First-principles data

When MnBr₂ (C2/m, No. 12) is calculated with HSEsol, the largest single-site spin moment (m_max) is 4.547 Bohr magnetons. Experiment gives MnBr2 (CdI2 type, P-3m1) an ordered moment of 5 μB (for Mn).
We ran PBE on YMnGe (Pnma, No. 62) and found that its net magnetic moment μ is 0.00 μB/atom.
When GaAl6As7 (R3m) (+2.25% shear strain between [0001] and [1-100]) is calculated with PBE, the calculated lowest direct bandgap is 1.150 eV.
We ran LDA on Y₂HfSiO₇ (Cm, No. 8) (under uniaxial strain of -0.5% in the [001] direction) and found that its volume is 14.0 Å3/atom.
When Al4AsPSb2 (Fmm2) is calculated with PBE, the volume is 25.9 Å3/atom.
When Ba₂ZrTiO₆ (P4/mmm, No. 123) is calculated with B3LYP, the calculated VBM–CBM gap is 3.63 eV. Measurements on Ba2ZrTiO6 (alloy, Pm-3m) find a band gap of 3.3 eV (diffuse reflectance).
When ordered AlP₀.₆As₀.₄ (R3m, No. 160) is calculated with PET-MAD-S 1.6 (machine-learned potential), the G_VRH is 44.26 GPa, the E_Hill is 110.9 GPa, the elastic stiffness c11 is 142.3 GPa, the elastic stiffness c12 is 45.44 GPa, the elastic stiffness c13 is 36.15 GPa and the elastic stiffness c33 is 153.4 GPa.
When Mg₅Cd₂O₇ (I4/mmm, No. 139) (biaxially strained by -1.5% in the (001) plane) is calculated with PBE, the direction-averaged hole mass mh (harmonic mean) is 0.655 m_e, the strain-induced change in total energy is 4.231 meV/atom and the mean in-plane stress σ∥ (positive = tensile) is -4.057 GPa.
We ran PBEsol on Mg3CdZn2O6 (Cm) (+3% uniaxial strain along [010], other dimensions held) (remark: doubtful: the differences between the cells may be largely numerical noise or rounding) and found that its direction-averaged hole mass mh (harmonic mean) is 0.918 m_e.
When ordered Hf₀.₂₅Zr₀.₇₅O₂ (Pm, No. 6) (+2.4% biaxial (001) strain at constant perpendicular cell length) is calculated with LDA, the direction-averaged hole mass mh (harmonic mean) is 2.540 m_e.
We ran PBEsol on a two-dimensional crystal of HfSTe (in-plane strain: -1%, biaxial) and found that its E_vac − EF is 4.82 eV.
We ran PBEsol on SnSiS₂Se₂ (C2, No. 5) (biaxially strained by +4.5% in the (001) plane) and found that its strain-induced change in total energy is 11.41 meV/atom and its mean in-plane stress σ∥ (positive = tensile) is 1.475 GPa.
We ran Stillinger-Weber (force field) on GaN (biaxially strained by +0.5% in the (0001) plane) and found that its strain-induced change in total energy is 0.737 meV/atom and its mean in-plane stress σ∥ (positive = tensile) is 2.042 GPa.
When PdTeSe (P3m1) is calculated with WC, the N(E) within ~0.2 eV of EF is 0.456 states/eV per atom and the average electron speed at the Fermi level is 5.810 10⁵ m/s.
When ScBN2 (P3m1) (at 5 GPa) is calculated with PBEsol (remark: doubtful), the unit-cell parameter c is 4.976 Å.
When CuCl₂ (P4/mmm, No. 123) is calculated with PBE+D4, the formation enthalpy is -0.33 eV per atom. When CuCl2 (C2/m) is measured, the formation enthalpy is -220.1 kJ/mol (298 K).
We ran HSE06@PBE on a two-dimensional crystal of ordered WS₁.₅Se₀.₅ and found that its electron affinity χ is 3.48 eV.
We ran PBE on KPd₂O₃ (R3̄m, No. 166) (biaxially strained by -1% in the (0001) plane) and found that its volume is 17.1 Å3/atom. Experimentally, unstrained KPd2O3 (R-3m) has a volume of 16.66 Å³/atom (293 K, diffraction).
When Ta₂WMoC₄ (Amm2, No. 38) (biaxially strained by +3% in the (010) plane) is calculated with PBEsol, the N(E) within ~0.2 eV of EF is 0.623 states/eV per atom, the strain-induced change in total energy is 42.19 meV/atom and the mean in-plane stress σ∥ (positive = tensile) is 19.83 GPa.
We ran PBE on CuSO₄ (F4̄3m, No. 216) and found that its formation enthalpy is -0.90 eV per atom. Experimentally, CuSO4 (chalcocyanite, Pnma) has a formation enthalpy of -184.36 kcal/mol.
We ran PBEsol on a two-dimensional crystal of HfSnSe₂Te₂ (in-plane strain: +1.2%, biaxial) (remark: doubtful) and found that its N(E) within ~0.2 eV of EF is 0.217 states/eV per atom.
When ordered Si₀.₅Ge₀.₅ (Cm, No. 8) (under uniaxial strain of -1.2% in the [010] direction) is calculated with PBEsol (remark: doubtful: the gap is so narrow that the bands may be inverted), the electron effective mass is 0.25 m_e.
When W4Se7Te (Cm) (-1.2% biaxial strain in the (100) plane) is calculated with PBE+D3(BJ) (remark: doubtful), the electron effective mass is 0.43 m_e.
We ran PET-OMat-S+D3(BJ) (machine-learned potential) on 3R-WS₂ and found that its volume is 17.6 Å3/atom. Measurements on it find a volume of 17.74 Å³/atom (diffraction).
When B2 InRh (in the ZrRh lattice) is calculated with PBE, the N(E) within ~0.2 eV of EF is 0.599 states/eV per atom and the average electron speed at the Fermi level is 3.901 10⁵ m/s.
We ran PBE on MgNiO₂ (Fd3̄m, No. 227) (in the FeNiO₂ lattice) and found that its net magnetic moment μ is 0.50 μB/atom.
We ran GW (G0W0@PBE) on ordered GaTe₀.₅Se₀.₅ (P6₃mc, No. 186) (biaxially strained by +3% in the (0001) plane) (remark: doubtful: the step to a band edge, which was taken from another method's bands, may not hold here) and found that its calculated VBM–CBM gap is 0.00 eV. Experiment gives GaTe0.5Se0.5 (alloy, monoclinic, C2/m) a band gap of 1.8 eV (nanostructure, photoluminescence).
When Ti₂PtPdSi₄ (Pm, No. 6) (biaxially strained by -2.4% in the (100) plane) is calculated with WC, the volume is 15.2 Å3/atom.
We ran AM05 on B5P3As2 (R3m) (-3% uniaxial strain along [0001]) and found that its calculated VBM–CBM gap is 0.84 eV.
When Si2GeN4 (P21/m) (-2% uniaxial strain along [100]) is calculated with PBE, the direction-averaged hole mass mh (harmonic mean) is 1.068 m_e.
We ran PET-OMat-S (machine-learned potential) on Li₃PS₄ (I4̄2m, No. 121) and found that its lowest ω_opt(Γ) (< 0 if imaginary) is 103.4 cm⁻¹.
When Sn5C3 (P-43m) is calculated with PBE+D3, the N(E) within ~0.2 eV of EF is 0.243 states/eV per atom.